| compound | symmetry | system | functional | result | measured |
|---|---|---|---|---|---|
| zircon-type lutetium orthovanadate | I41/amd, #141 | - | HSE06 | calculated band gap 4.4 eV | band gap = 3.79 eV (normal-incidence reflectance maximum) |
| Ga3Al2P2Sb3 | R3m, #160 | - | HISS | lowest zone-center optical phonon frequency (negative if imaginary) 41.06 cm⁻¹ | - |
| CaGe4O9 | C2 | -1% biaxial strain in the (010) plane | r2SCAN+D3(BJ)-ATM | mean high-frequency relative permittivity 3.271; orientationally averaged refractive index in the long-wavelength limit 1.808 | - |
| Ga4P2AsSb | P3m1, #156 | - | optB88-vdW | formation energy from the elements -0.3 eV/atom | - |